(001) FeNi$_{2}$ surface (I4/mmm), 15.9 Å thick by GGA-PBE → net moment 1.31 μB/atom
TiAlO3 (R3c) by HSE03 → net moment 0.20 μB/atom
Fe$_{4}$Co$_{6}$MnPdNi$_{4}$ (Fmmm) by GGA-PBEsol → net moment 1.61 μB/atom
(110) CoRu surface (P4/mmm), 10.8 Å thick by GGA-PBE (remark: doubtful) → net moment 0.40 μB/atom
Li2CuO2 (Immm), (010) surface, 5.6 Å film by r²SCAN → net moment 0.20 μB/atom
bcc Fe (Im-3m) by GGA-PBEsol → net moment 2.19 μB/atom; vs lab value: saturation moment per atom 2.216 μB (extrapolated to 0 K)
Rb$_{4}$MoS$_{4}$ (P-43m) by GGA-PBE → net moment 0.22 μB/atom
Ta4NbC5, (100) film, about 9 Å thick ({211} on the underlying cubic axes), with Ti for the outermost Ta by r²SCAN → net moment 0.06 μB/atom
LiFeAs (P4/nmm), (100) surface, 7.6 Å film by r²SCAN → net moment 0.80 μB/atom
(11-20) NaCrSe$_{2}$ surface (R-3m), 5.6 Å thick by GGA-PBEsol → net moment 0.75 μB/atom
GdCuAs$_{2}$ (P4/nmm) by r²SCAN → net moment 1.74 μB/atom
MnNi3, (111) film, about 8 Å thick, with Pd for the outermost Ni by GGA-PBE → net moment 1.17 μB/atom
(11-20) Na$_{2}$MnN$_{2}$ surface (P-3m1), 4.5 Å thick by GGA-PBEsol → net moment 0.18 μB/atom
Ba$_{2}$SbVO$_{6}$ (Fm-3m) by r²SCAN → net moment 0.20 μB/atom
(110) fcc Ni surface, 6.2 Å thick by GGA-PBE → net moment 0.70 μB/atom
MnNiAl2 (P4/mmm), (110) surface, 4.0 Å film by GGA-PBE → net moment 0.82 μB/atom
Mn$_{2}$CoNi (P4/mmm) by BLYP → net moment 2.15 μB/atom
gupeiite (Fe$_{3}$Si), (110) slab, 7.9 Å thick by PW91 → net moment 1.48 μB/atom
(0001) chi-WCo$_{3}$ surface, 6.1 Å thick by GGA-PBE → net moment 0.41 μB/atom
PtNi (C2/m) by GGA-PBEsol → net moment 0.50 μB/atom; vs lab value: Ni0.5Pt0.5 (alloy, Fm-3m): saturation moment per atom 0.22 μB (average moment per atom)
FeB-type MnB (Pnma), (001) surface, 6.2 Å film by GGA-PBE → net moment 0.83 μB/atom
FeAlF$_{5}$ (Immm) by r²SCAN → net moment 0.57 μB/atom
(010) Fe$_{5}$CoNi$_{2}$ surface (Cmm2), 5.8 Å thick by vdW-DF-cx → net moment 2.07 μB/atom
FeCo$_{3}$, (001)-oriented film, ~8 Å slab cut parallel to {111} of the cubic parent structure, with Mn occupying the outermost Fe sites by rSCAN → net moment 2.23 μB/atom
(11-20) CdNiSe$_{2}$ surface (R3m), 4.1 Å thick by GGA-PBE → net moment 0.18 μB/atom
(0001) ilmenite NiTiO$_{3}$ surface (R-3), 18.1 Å thick by GGA-PBEsol → net moment 0.39 μB/atom
(11-20) CuCrSe$_{2}$ surface (R3m), 3.7 Å thick by GGA-PBEsol → net moment 0.75 μB/atom
Pt2Ni3, (100) film, about 8 Å thick ({211} on the underlying cubic axes), with Au for the outermost Pt by GGA-PBE → net moment 0.52 μB/atom
(110) Fe$_{3}$Ni$_{2}$ surface (I4/mmm), 3.5 Å thick by r²SCAN → net moment 2.14 μB/atom
(10-10) PdCo$_{2}$ surface (P6$_{3}$/mmc), 14.5 Å thick by GGA-PBE → net moment 1.38 μB/atom
Co, (001)-oriented film, around 9 angstroms thick, outermost cobalt swapped out for ruthenium by RPBE → net moment 0.91 μB/atom
(110) Co$_{2}$FeAl surface (P4/mmm), 6.1 Å thick by GGA-PBE → net moment 1.28 μB/atom